Calculations on Ga2GeMgN4 (I-42m) with G0W0 with spin-orbit coupling yield a calculated band gap Eg of 3.79 eV.
Calculations on CdNi2TeO6 (R3) with HSE06 yield a calculated band gap Eg of 2.83 eV.
Calculations on Hg3S4Zn (I-42m) with DD-r2SCANH with spin-orbit coupling yield a calculated band gap Eg of 1.00 eV.
Calculations on BiSb3Se6 (P21/m) with G0W0 with spin-orbit coupling yield a calculated band gap Eg of 1.20 eV.
With r2SCAN+U, we obtain for NiO6Si2Zn (Pbca) a calculated band gap Eg of 4.16 eV.
With HSE06, we obtain for AgScSe2 (P-3m1) a calculated band gap Eg of 1.44 eV.
Calculations on NaIn5Te8 (P-42m) with r2SCAN+rVV10 yield a calculated band gap Eg of 0.80 eV.
With r2SCAN+rVV10, we obtain for AgCr3O8 (C2/m) a calculated band gap Eg of 1.21 eV.
With HSE06, we obtain for LiMoS2 (P-1) a calculated band gap Eg of 1.63 eV.
With r2SCAN, we obtain for Hg3Pd13 (Amm2) a calculated band gap Eg of 0.00 eV.
With r2SCAN+rVV10, we obtain for Cr16O88Ta15V (R3m) a calculated band gap Eg of 2.04 eV.
With r2SCAN, we obtain for Na2NiO3 (C2/m) a calculated band gap Eg of 1.23 eV.
With HSE06, we obtain for K2U3Te4O18 (P-1) a calculated band gap Eg of 3.80 eV.
With HSE06, we obtain for Ca2Mn3O8 (C2/m) a calculated band gap Eg of 3.53 eV.
With DD-r2SCANH with spin-orbit coupling, we obtain for stannite CdCu2SiTe4 a calculated band gap Eg of 1.05 eV.
Calculations on chalcopyrite-type LiN2P with HSE06+D3 yield a calculated band gap Eg of 5.10 eV.
Calculations on As3In5Se3 (Cm) with HSE06 yield a calculated band gap Eg of 1.00 eV.
Calculations on Cd2Mg2SeTe3 (Cm) with r2SCAN+rVV10 yield a calculated band gap Eg of 1.78 eV.
Calculations on Y5Au2Si2 (Cmce) with r2SCAN yield a calculated band gap Eg of 0.00 eV.
With B3LYP, we obtain for Bi15GaLa16O48 (R3) a calculated band gap Eg of 4.06 eV.
With HSEsol, we obtain for CuCd8In15Br32 (Cm) a calculated band gap Eg of 2.45 eV.
Calculations on CaZnO2 (Pnma) with DD-r2SCANH with spin-orbit coupling yield a calculated band gap Eg of 4.81 eV.
With HSE06, we obtain for B-Nb2O5 (C2/c) a calculated band gap Eg of 4.11 eV. In experiments on Nb2O5 (phase not stated), the band gap is 3.4 eV (n-type).
With HSE06, we obtain for O5TaTiTl (Pnma) a calculated band gap Eg of 4.11 eV.
Calculations on CaSn2O3 (Pnma) with r2SCAN+rVV10 yield a calculated band gap Eg of 1.68 eV.
Calculations on ISb2Te (R-3m) with HSE06 yield a calculated band gap Eg of 0.50 eV.
With r2SCAN, we obtain for Ba2O6SbTl (Fm-3m) a calculated band gap Eg of 0.21 eV.
With r2SCAN+rVV10, we obtain for GeKSe4Sm (P21) (remark: 4f levels left out) a calculated band gap Eg of 2.03 eV. Experimentally, it has a band gap of 2.2 eV.
With r2SCAN+rVV10, we obtain for Ca4In2O (I41/amd) a calculated band gap Eg of 0.00 eV.
Calculations on CdC2N4H8S2Br2 (Pnma) with r2SCAN+rVV10 yield a calculated band gap Eg of 3.61 eV.
Calculations on Ni3GaGe2 (P6/mmm) with r2SCAN yield a calculated band gap Eg of 0.00 eV.
Calculations on NTi16 (P-3m1) (no spin) with r2SCAN yield a calculated band gap Eg of 0.00 eV.